Calculated properties

cubic CrRh3 [Pm-3m, cubic] was studied in PBEsol, where its mean atomic volume equals 13.1 Å^3/atom. cubic CoAl [P213, cubic] was studied in PBEsol, where its mean atomic volume equals 11.7 Å^3/atom. orthorhombic TlSbO4 [Cmmm, orthorhombic] was studied in PET-MAD-S 1.6 (machine-learned potential), where its mean atomic volume equals 13.3 Å^3/atom. hexagonal La3CSb [P63/mmc, hexagonal] was studied in r2SCAN, where its mean atomic volume equals 27.3 Å^3/atom. triclinic W2Mo8AlNi [P-1, triclinic] was studied in HSE06, where its mean atomic volume equals 15.1 Å^3/atom. Within rVV10, ScSb5Se6Te3 [Cm] is found to have a mean atomic volume of 29.5 Å^3/atom. tetragonal Y5Au4Al [P4/mmm, tetragonal] was studied in r2SCAN, where its mean atomic volume equals 23.2 Å^3/atom. monoclinic KScTi2O6 [C2/c, monoclinic] was studied in r2SCAN, where its mean atomic volume equals 15.8 Å^3/atom. Within r2SCAN, hexagonal Pd2AuZn6 [P-62m, hexagonal] is found to have a mean atomic volume of 14.7 Å^3/atom. Within MACE-MPA-0 (machine-learned potential), monoclinic Mg4SnGeO8 [Cm, monoclinic] is found to have a mean atomic volume of 10.4 Å^3/atom. Within MACE-MPA-0 (machine-learned potential), cubic Mg4Rh8AlSi3 [Pm-3m, cubic] is found to have a mean atomic volume of 13.7 Å^3/atom. Within PBEsol, tetragonal MgLa6Sn [P4/mmm, tetragonal] is found to have a mean atomic volume of 30.9 Å^3/atom. tetragonal Ni5PtAl2 [I4/mmm, tetragonal] was studied in r2SCAN, where its mean atomic volume equals 11.7 Å^3/atom. Within MACE-MPA-0 (machine-learned potential), anti-ReO3 Cu3N is found to have a mean atomic volume of 13.9 Å^3/atom. As measured, it has a volume of 13.87 Å³/atom (diffraction). orthorhombic Rh2SnPb3 [Fmm2, orthorhombic] was studied in HSE06, where its mean atomic volume equals 21.2 Å^3/atom. Within HSE12s, C15b HfNi5 (remark: doubtful) is found to have a mean atomic volume of 12.7 Å^3/atom.